Ti₂NbRu₃ (space group P4/mmm, No. 123), (110)-oriented surface, slab thickness = 8.7 Å; r²SCAN+SOC; vacuum work function 4.5 eV
ordered SnSe₀.₂₅Te₀.₇₅ (space group P2/c, No. 13), point defect N_Se, substitution level 1/4; TM (remark: doubtful: it includes the strain energy of another functional's geometry); substitution energy E_sub 2.3 eV
Mn₂SnS₆ (space group C2/m, No. 12); PBEsol+DMFT; largest paramagnetic-state d-shell local moment at long times 3.222 μB; maximum equal-time d-shell moment 3.448 μB
ordered BaSe₀.₅Te₀.₅ (space group Pmmn, No. 59), point defect S_Se, substitution level 1/8; DFT (r2SCAN); a-axis length 4.815 angstrom; b-axis length 6.872 angstrom; unit-cell edge length c 9.698 angstrom; ⟨dNN⟩ (dopant site, 6-fold coordination) 3.317 angstrom; change in average atomic volume -0.560 %
Hf₃GeN₂ (space group P6₃/mmc, No. 194); DFT (r2SCAN); E_form -1.4 eV per atom
CsYbS₂ (space group P6₃/mmc, No. 194), point defect Br_S, substitution level 1/16; hybrid DFT (HSE06); electronic DOS in a window of about ±0.4 eV centered on the Fermi energy 0.579 states/eV per atom
In₂Ga₅Sb₇ (space group I4̄m2, No. 119), point defect B_Ga (site 2 of 3), substitution level 1/10; hybrid DFT (HSE06) (remark: doubtful: it includes the strain energy of another functional's geometry); substitution energy E_sub 2.1 eV
LaPt₄Al₃ (space group R3̄m, No. 166), point defect Zn_Al (8-fold site), substitution level 1/21; DFT (r2SCAN); substitution energy E_sub 1.1 eV
LaY₃HfZr₃O₁₄ (space group R3̄m, No. 166); DFT (PBEsol); effective mass of electrons 0.72 m_0
CoCu₂Al₄ (space group R3̄m, No. 166), (112̄0)-oriented surface, slab thickness = 4.1 Å; DFT (PBEsol) (remark: doubtful); electronic DOS in a window of about ±0.2 eV centered on the Fermi energy 0.682 states/eV per atom
Sb₂Se₃ (antimony selenide) (space group P2₁/m, No. 11); hybrid DFT (HSE06); volume 30 A^3/atom; vs experiment: Sb2Se3 (Pnma): volume = 27.09 Å³/atom (diffraction)
ZrIr2 (space group I41/amd), Nb substituting for Zr, 1 in 8; DFT (PBEsol); substitution energy E_sub 0.5 eV
ScOCl (scandium oxychloride) (space group Pmmn, No. 59), atomically thin sheet, thickness of 3 layers; HSE06+D3; EA 3.3 eV
Sc₂NiAg (space group P4/mmm, No. 123), (110)-oriented surface, slab thickness = 4.5 Å; DFT (PBEsol); E_surf 1.2 J/m2
SrIr₂B₂ (space group Fddd, No. 70), point defect Ga_B, substitution level 1/12; v2-sregTM; electronic DOS in a window of about ±0.4 eV centered on the Fermi energy 0.200 states/eV per atom
TaPd₃ (space group P6₃/mmc, No. 194); DFT (r2SCAN); bulk elastic modulus 227 GPa